Simulation summary

CaLa2Te4 (space group P2/m) by r²SCAN+rVV10 → shear elastic modulus 20.1 GPa, Young's modulus 50.2 GPa, Poisson ratio 0.25, mass density 5.21 g/cm³, K 32.6 GPa, universal elastic anisotropy (A_U) 0.68
La4PtAu (space group P21/m) by r2SCAN → shear elastic modulus 16.7 GPa, Young's modulus 43.8 GPa, Poisson ratio 0.31, mass density 8.31 g/cm³, K 37.2 GPa, universal elastic anisotropy (A_U) 1.4
Al₆TaZr (space group P4/mmm) by r2SCAN → shear elastic modulus 106 GPa, Young's modulus 247 GPa, Poisson ratio 0.17, mass density 5.45 g/cm³, K 125 GPa, universal elastic anisotropy (A_U) 0.29
Li5NCl2 (space group R-3m) by r2SCAN → shear elastic modulus 29.8 GPa, Young's modulus 71.6 GPa, Poisson ratio 0.20, mass density 1.83 g/cm³, K 40.0 GPa, universal elastic anisotropy (A_U) 0.10
GaCu₂PtSc₄ (space group R-3m) by r2SCAN → shear elastic modulus 46.9 GPa, Young's modulus 123 GPa, Poisson ratio 0.31, mass density 6.75 g/cm³, K 106 GPa, universal elastic anisotropy (A_U) 0.70
V₃AsO₉ (space group Cc) by r2SCAN → shear elastic modulus 7.5 GPa, Young's modulus 17.9 GPa, Poisson ratio 0.19, mass density 2.62 g/cm³, K 8.4 GPa, universal elastic anisotropy (A_U) 1.6
Dy2HfS5 (space group Pnma) by r2SCAN → shear elastic modulus 51.0 GPa, Young's modulus 129 GPa, Poisson ratio 0.27, mass density 6.84 g/cm³, K 93.2 GPa, universal elastic anisotropy (A_U) 0.09
ordered PdGe₀.₇₅Si₀.₂₅ (space group Pm) by r2SCAN → shear elastic modulus 55.6 GPa, Young's modulus 147 GPa, Poisson ratio 0.33, mass density 8.82 g/cm³, K 142 GPa, universal elastic anisotropy (A_U) 1.2
RuCrTa₂ (space group P4/mmm) by r2SCAN → shear elastic modulus 112 GPa, Young's modulus 293 GPa, Poisson ratio 0.31, mass density 14.1 g/cm³, K 258 GPa, universal elastic anisotropy (A_U) 0.49
Fe2MnGe (space group Fm-3m) by r2SCAN → shear elastic modulus 62.4 GPa, Young's modulus 162 GPa, Poisson ratio 0.30, mass density 8.18 g/cm³, K 134 GPa, universal elastic anisotropy (A_U) 4.0
Pt₅RhNi₄ (space group P4/mmm) by r2SCAN → shear elastic modulus 106 GPa, Young's modulus 277 GPa, Poisson ratio 0.31, mass density 16.2 g/cm³, K 238 GPa, universal elastic anisotropy (A_U) 0.48
MgCu2-type Fe₂Zr by r2SCAN → shear elastic modulus 84.6 GPa, Young's modulus 210 GPa, Poisson ratio 0.24, mass density 7.53 g/cm³, K 134 GPa, universal elastic anisotropy (A_U) 0.09 [measured: shear modulus = 73.9 GPa (polycrystal, sound velocities), Young's modulus = 186 GPa (polycrystal, sound velocities), Poisson's ratio = 0.26 (polycrystal, derived from the sound-velocity E and G of Okada et al.), density = 7614 kg/m³ (C15 Laves, polycrystal, X-ray density), bulk modulus = 148.2 GPa (longitudinal and transverse sound velocities)]
Hf₂PS₂ (space group R-3m) by r²SCAN+rVV10 → shear elastic modulus 33.7 GPa, Young's modulus 83.5 GPa, Poisson ratio 0.24, mass density 7.36 g/cm³, K 44.4 GPa, universal elastic anisotropy (A_U) 3.8
TiPdSe₄ (space group P2/m) by r²SCAN+rVV10 → shear elastic modulus 17.3 GPa, Young's modulus 44.6 GPa, Poisson ratio 0.29, mass density 5.99 g/cm³, K 26.8 GPa, universal elastic anisotropy (A_U) 3.7
BaCaAu2In (space group I-4m2) by r2SCAN → shear elastic modulus 15.5 GPa, Young's modulus 41.9 GPa, Poisson ratio 0.36, mass density 8.12 g/cm³, K 48.9 GPa, universal elastic anisotropy (A_U) 0.51
CuZn2In (space group P21/m) by r2SCAN → shear elastic modulus 14.1 GPa, Young's modulus 39.9 GPa, Poisson ratio 0.42, mass density 7.86 g/cm³, K 80.1 GPa, universal elastic anisotropy (A_U) 12
AlZn₂Pd₃Zr₃ (space group Amm2) by r2SCAN → shear elastic modulus 44.7 GPa, Young's modulus 121 GPa, Poisson ratio 0.36, mass density 7.97 g/cm³, K 141 GPa, universal elastic anisotropy (A_U) 1.1
GdTlSe₂ (space group R-3m) by r²SCAN+rVV10 → shear elastic modulus 25.7 GPa, Young's modulus 64.8 GPa, Poisson ratio 0.26, mass density 7.42 g/cm³, K 44.8 GPa, universal elastic anisotropy (A_U) 0.85 [measured: GdTlSe2 (monoclinic): density = 7.13 g/cm³ (X-ray)]
MoTiN₂ (space group P4/mmm) by r2SCAN → shear elastic modulus 137 GPa, Young's modulus 355 GPa, Poisson ratio 0.29, mass density 7.23 g/cm³, K 288 GPa, universal elastic anisotropy (A_U) 1.8
Hf3Mo2Pd (space group Cmmm) by r2SCAN → shear elastic modulus 57.8 GPa, Young's modulus 155 GPa, Poisson ratio 0.34, mass density 12.8 g/cm³, K 164 GPa, universal elastic anisotropy (A_U) 0.15
Zn2O(SO4) (space group C2/m) by r2SCAN → shear elastic modulus 28.1 GPa, Young's modulus 73.4 GPa, Poisson ratio 0.31, mass density 4.06 g/cm³, K 48.4 GPa, universal elastic anisotropy (A_U) 2.9
In₆LaCa (space group P4/mmm) by r2SCAN → shear elastic modulus 26.4 GPa, Young's modulus 67.0 GPa, Poisson ratio 0.27, mass density 6.83 g/cm³, K 48.2 GPa, universal elastic anisotropy (A_U) 0.13
Ga₂Pd₇Sr₃ (space group R-3m) by r2SCAN → shear elastic modulus 38.0 GPa, Young's modulus 100 GPa, Poisson ratio 0.32, mass density 8.14 g/cm³, K 92.3 GPa, universal elastic anisotropy (A_U) 0.31
CdDy₂Te₄ (space group Fd-3m) by r²SCAN+rVV10 → shear elastic modulus 14.4 GPa, Young's modulus 39.1 GPa, Poisson ratio 0.36, mass density 6.44 g/cm³, K 47.4 GPa, universal elastic anisotropy (A_U) 0.66